Calculations on HfOS in P-4m2, No. 115 with DFT-LDA (remark: doubtful: it relaxed to a cell whose proportions differ from the given one's by over 8%) yield a volume of 17.5 Å³/atom.
With PET-MAD-S 1.6 (machine-learned potential), we obtain for AsGaInSb in R3m, No. 160 (biaxial ε_∥ = -4.5%, (0001) plane) a volume of 27.0 Å³/atom.
Calculations on Li2FeCuO4 in I-4m2 (-0.5% uniaxial strain along [001]) with PET-OMat-S (machine-learned potential) yield a volume of 8.9 Å³/atom.
With r2SCAN meta-GGA, we obtain for Te₄Zr₅ in I4/m, No. 87 a volume of 25.4 Å³/atom. Experimentally, it has a volume of 24.74 Å³/atom (293 K, diffraction).
With PET-OMAD-S (machine-learned potential), we obtain for TaNbCo6 in P4/mmm (at 12 GPa) a volume of 11.0 Å³/atom.
With DFT-LDA, we obtain for rock-salt PbSe in Fm-3m (+0.5% biaxial strain in the (111) plane) a volume of 27.5 Å³/atom. In the lab, unstrained PbSe (Fm-3m) shows a volume of 28.71 Å³/atom (diffraction).
With DFT (PBEsol), we obtain for simple cubic Bi a volume of 33.5 Å³/atom. When Bi (R-3m) is measured, the volume is 34.99 Å³/atom (4 K, diffraction).
Calculations on MoN₂Zr in P-6m2, No. 187 (biaxial ε_∥ = +3%, (0001) plane) with DFT-LDA yield a volume of 11.2 Å³/atom.
Calculations on NbSe₂SnTe₂ in P2/m, No. 10 (biaxial ε_∥ = -4.5%, (001) plane) with rev-vdW-DF2 yield a volume of 26.8 Å³/atom.
Calculations on Ce₃In in Pm-3m, No. 221 (biaxial ε_∥ = +1.5%, (110) plane) with PET-OMat-S (machine-learned potential) yield a volume of 29.0 Å³/atom.
With MACE-MPA-0 (machine-learned potential), we obtain for RuFe2Pd in P4/mmm (at 6 GPa) a volume of 13.2 Å³/atom.
With PET-OMAD-S (machine-learned potential), we obtain for YSc2Al2N5 in R-3m (R3m order with 40% unlike pairs) a volume of 10.6 Å³/atom.
Calculations on Ge₅Si in Imm2, No. 44 (biaxial ε_∥ = +1%, (001) plane) with GFN1-xTB (tight binding) yield a volume of 24.2 Å³/atom.
With DFT (PBE), we obtain for N₂NaNb in R-3m, No. 166 (-1% [1-100] uniaxial strain) a volume of 12.0 Å³/atom.
With DFT (PBE), we obtain for C₃Hf₄N₃Zr₂ in Cm, No. 8 a volume of 12.3 Å³/atom.
With r2SCAN meta-GGA, we obtain for Al₃Mn in Pm-3m, No. 221 (remark: doubtful) a volume of 14.9 Å³/atom.
With SevenNet-l3i5 (machine-learned potential), we obtain for CuInO in C2/m, No. 12 a volume of 17.1 Å³/atom.
Calculations on AgZn in P-6m2, No. 187 with MACE-MPA-0 (machine-learned potential) yield a volume of 16.5 Å³/atom. In the lab, AgZn (Pm-3m) shows a volume of 15.72 Å³/atom (diffraction).
Calculations on InN₆Sc₅ in C2/m, No. 12 with PET-MAD-S 1.6 (machine-learned potential) yield a volume of 11.5 Å³/atom.
With SevenNet-0 (machine-learned potential), we obtain for C₂Cr₂NbTi in P4mm, No. 99 a volume of 11.0 Å³/atom.
With PET-OMAD-S (machine-learned potential), we obtain for MoPt2 in Immm a volume of 14.9 Å³/atom. When it is measured, the volume is 15.06 Å³/atom (diffraction).
Calculations on As2Se3 in C2/m with DFT-LDA yield a volume of 22.2 Å³/atom. When it is measured, the volume is 23.13 Å³/atom (diffraction).
Calculations on Sn2GeP4 in P21/m with DFT (PBEsol) yield a volume of 26.7 Å³/atom.
With DFT (PBE), we obtain for Pb2SbTaO6 in Fm-3m a volume of 15.3 Å³/atom.